Calculated properties

AsGaInSb(11-20) slab (space group R3m, #160), slab thickness = 6.6 Å by PBEsol+D3 (remark: doubtful: it includes the strain energy of another functional's geometry) => E_surf 0.63 J m⁻²
GeSSe (space group P3m1, #156), 2D sheet, 1L by r²SCAN+D3(BJ) (remark: doubtful) => CBM depth below vacuum 5.53 eV
Ag4SeTe(010) slab (space group Pc, #7), slab thickness = 8.7 Å by SCAN => theoretical VBM–CBM gap 0.73 eV
TiVGeSi3 (space group C2) by PBEsol => N(E) within ~0.2 eV of EF 0.337 states/eV per atom
O3PbSi (space group Pm-3m, #221), nitrogen atom occupying an oxygen lattice site (N_O), substituted fraction x = 1/24 by PBE => substitutional energy 4.38 eV
GeO8Si3 (space group P2/m, #10), indium atom occupying a silicon lattice site (In_Si) (site 1 of 2), substituted fraction x = 1/12 by PBEsol => unit-cell parameter a 4.295 Å, cell parameter along the b axis 2.771 Å, lattice parameter c 8.614 Å, average distance from the dopant site to its 6 nearest neighbors 2.053 Å, lattice volume change on a per-atom basis 3.755 %
CdCl4Zn (space group C2/m, #12), 2D sheet, thickness of 2 layers by PBE+D3 => CBM depth below vacuum 3.93 eV
FLi2O2V(110) slab (space group C2/m, #12), slab thickness = 7.9 Å by PBEsol => E_surf 1.14 J m⁻²
O4TiZr(010) slab (space group Pc, #7), slab thickness = 14.9 Å by LDA => ionization energy 7.49 eV
SSeW (space group C2/m, #12), 2D sheet, 1L by optB86b-vdW => CBM depth below vacuum 3.71 eV
PdPtSe4 (space group P2_1/c, #14) by rev-vdW-DF2 => unit-cell parameter a 5.923 Å, lattice parameter c 5.789 Å
zinc-blende GeSi (space group F-43m, #216) by MACE-MPA-0 (machine-learned potential) => average volume per atom 21.7 Å^3/atom
Ag2CuSn(100) slab (space group Pmn2_1, #31), slab thickness = 6.9 Å by PET-OMat-S (machine-learned potential) => E_surf 0.64 J m⁻²
Ga4NP3 (space group Amm2, #38), neutral gallium-on-phosphorus antisite defect (Ga_P) (site 1 of 2), vs. pure elements, 32 atoms/cell by LDA => energy of formation 2.58 eV
AlInMgO4 (space group Imma, #74), neutral indium vacancy (V_In), vs. pure elements, 28 atoms/cell by SevenNet-l3i5 (machine-learned potential) => energy of formation 7.47 eV
orthorhombic GeSe, 2D sheet, thickness of 2 layers by rev-vdW-DF2 => ionization energy 4.71 eV [measured: GeSe (orthorhombic layered, Pnma): ionisation energy = 5.48 eV (XPS)]
MnNaP (space group P4/nmm, #129), neutral manganese-on-sodium antisite defect (Mn_Na), periodic cell with 24 atoms by PBEsol => N(E) within ~0.4 eV of EF 0.560 states/eV per atom, spin polarisation near the Fermi level -21.81 %, net magnetic moment of the simulation cell (spin only) 14.91 μ_B, largest on-site spin moment 2.949 μ_B
Ga2S2Se (space group Cc), (010) surface, 9.8 Å film by HSE06@PBE => ionization energy 6.67 eV
Si4TaTi (space group C2, #5), scandium atom occupying a titanium lattice site (Sc_Ti), substituted fraction x = 1/5 by PBEsol => substitutional energy -0.04 eV
AlCN3Nb3 (space group Pmm2, #25), boron atom occupying a carbon lattice site (B_C), substituted fraction x = 1/4 by r2SCAN => substitutional energy 0.68 eV
C2NbZr(11-20) slab (space group R-3m, #166), slab thickness = 4.8 Å by PBEsol => E_surf 3.54 J m⁻²
C5Si4Sn (space group R3m, #160), neutral tin-on-silicon antisite defect (Sn_Si) (site 1 of 4), periodic cell with 40 atoms by HSE06@PBE => theoretical largest energy gap near the Fermi level 1.644 eV, theoretical HOMO-LUMO energy gap ΔEHL 1.644 eV
Hf2SSeTe4Zr (space group Cm, #8) by optB88-vdW (remark: doubtful: it includes the strain energy of another functional's geometry) => formation energy -1.15 eV/atom
CNTi2(010) slab (space group Pmmn, #59), slab thickness = 6.4 Å by r2SCAN => workfunction 3.33 eV